Computed values

* RbVOBr4 in C2, neutral missing oxygen atom, calculated in a cell of 28 atoms: TPSSh calculated HOMO-LUMO energy gap ΔE_HL 1.321 eV, total magnetization of the cell 2 μB, largest atomic spin magnetic moment 1.118 μB
* LiBa2GaS4 in P2_1/m, bromine dopant on a sulfur site (site 1 of 3), 1 out of 16: HSE calculated width of the largest electronic gap close to E_F 1.555 eV, calculated HOMO-LUMO energy gap ΔE_HL 1.135 eV, total magnetization of the cell 1 μB, largest atomic spin magnetic moment 0.226 μB; vs expt.: undoped LiBa2GaS4 (P21/m): band gap 3.54 eV (diffuse reflectance)
* plutonium(III) chloride in P6_3/m, neutral helium in an interstitial position, calculated in a cell of 24 atoms: r²SCAN total magnetization of the cell 30 μB, largest atomic spin magnetic moment 5.005 μB
* Y8C4Bi in C2/m, (110) surface, 10.4 Å film: HSE (remark: doubtful: it includes the strain energy of another functional's geometry) specific surface energy 1.18 J m⁻²
* In2GaTe2Se(1 0 0) surface in I4mm, thickness t = 8.4 Å: DFT-LDA density of states within about 0.2 eV of the Fermi energy 0.381 states/eV per atom
* TaCo4Al3 in I4/mmm: PET-OMat-S (machine-learned potential) average volume per atom 12.4 A^3/atom
* Pt2Au in I4/mmm: HSEsol calculated energy band gap 0.00 eV
* Ag9Cu in P4/mmm, (110) surface, 6.1 Å film: GGA-PBEsol specific surface energy 1.16 J m⁻²
* chalcopyrite silver aluminum diselenide, titanium dopant on an aluminum site, 1 out of 10: PBEsol+SOC total magnetization of the cell 0.984 μB, largest atomic spin magnetic moment 0.808 μB, highest atom-resolved orbital moment m_L in absolute value 0.028 μB
* Ti2NiAl in P4/mmm, neutral missing nickel atom, calculated in a cell of 32 atoms: GGA-PBEsol density of states within about 0.4 eV of the Fermi energy 1.083 states/eV per atom
* Hf2NbSe2Te4 in P3m1, neutral missing tellurium atom (site 4 of 4), 36-atom supercell, elemental reference states: r²SCAN+D3(BJ)+SOC (remark: doubtful: it includes the strain energy of another functional's geometry) E_form 3.27 eV
* In4Bi3SbO8 in R-3m: SevenNet-0 (machine-learned potential) ΔE_f -1.20 eV per atom
* Y6SbP2Se3 in P-1, bromine dopant on a phosphorus site, 1 out of 6: r²SCAN a-axis lattice constant 4.112 Å, lattice parameter b 8.269 Å, c lattice constant 9.240 Å, average nearest-neighbor distance at the 6-coordinate dopant site 3.076 Å, volumetric strain based on volume per atom 0.719 %
* MnAl6 in Cmcm, silver dopant on an aluminum site (site 2 of 3), 1 out of 24: HISS density of states within about 0.4 eV of the Fermi energy 0.200 states/eV per atom
* Pt2CuAl3 in P-4m2: GGA-PBEsol density of states within about 0.4 eV of the Fermi energy 0.392 states/eV per atom
* TaMnB4 in P6/mmm, neutral missing boron atom, 48-atom supercell, elemental reference states: DFT-LDA (remark: doubtful: it includes the strain energy of another functional's geometry) E_form 1.08 eV
* BaNiGe(1 0 0) surface in Pnma, thickness t = 8.8 Å: optB88-vdW density of states within about 0.2 eV of the Fermi energy 0.810 states/eV per atom
* HfCoIn5 in P4/mmm, neutral hafnium-on-cobalt antisite, 28-atom supercell, elemental reference states: HSE (remark: doubtful: it includes the strain energy of another functional's geometry) E_form 1.18 eV
* BaNiCu2 in R3m, (11-20) surface, 8.3 Å film: HSE calculated energy band gap 0.00 eV
* Ti4VPd3 in P4/mmm, (110) surface, 10.2 Å film: GGA-PBEsol calculated energy band gap 0.00 eV
* AuAg4Al in Cmmm, (010) surface, 18.8 Å film: GGA-PBEsol calculated energy band gap 0.00 eV
* Ti2AlC MAX phase in P63/mmc, Sn substituting for Ti, 1 in 16: r²SCAN density of states within about 0.4 eV of the Fermi energy 0.352 states/eV per atom
* Ca2LaCu in P4mm, (110) surface, 7.6 Å film: DFT-LDA work function Φ 2.88 eV
* La2Ni3AuAs4 in P-4m2, neutral nickel-on-gold antisite, 40-atom supercell, elemental reference states: HSE (remark: doubtful: it includes the strain energy of another functional's geometry) E_form -0.76 eV
* V3Te2 in I4/mmm, atomically thin sheet, layer number N = 1: HSE06+D3(BJ) (remark: doubtful: it includes the strain energy of another functional's geometry) ΔE_f -0.10 eV per atom
* Zr3TaS8 in R-3m, neutral S interstitial, 24-atom cell, from the pure elements: rVV10 E_form 1.00 eV
* ordered CoGa0.2Al0.8 in P4/mmm: GGA-PBEsol a-axis lattice constant 2.828 Å, c lattice constant 14.11 Å, crystal density 6.950 g/cc, average nearest-neighbor distance 2.445 Å, shortest interatomic distance d_min 2.443 Å
* ordered SrScAgTe1.5Se1.5 in Amm2: PET-OMat-S+D3(BJ) (machine-learned potential) highest Gamma-point phonon wavenumber of the calculated cell 223.6 cm-1, energy of mixing ΔE_mix (reference states: SrScAgTe3 and SrScAgSe3, both in space group Cmcm) 15.57 meV atom⁻¹
* BaMgAsF, (100)-cut slab, approximately 11 Å thick, indexed in the ordered unit cell, with P on the outermost As sites: HSE calculated smallest direct gap 2.084 eV
* CoCuIn3(11-20) surface in P3m1, thickness t = 4.4 Å: HSE (remark: doubtful) density of states within about 0.2 eV of the Fermi energy 0.432 states/eV per atom
* Ca4PbTe5 in I4/mmm: r²SCAN hole eff. mass (directional harmonic avg.) 0.184 m_e
* Mn2FeAl3 in P4/mmm: GGA-PBEsol elastic stiffness constant C13 135.3 GPa, elastic stiffness constant C33 209.3 GPa, elastic stiffness constant C44 140.4 GPa, largest atomic spin magnetic moment 2.028 μB, ν_VRH 0.255, longitudinal sound speed in the polycrystalline material 7.243 km/s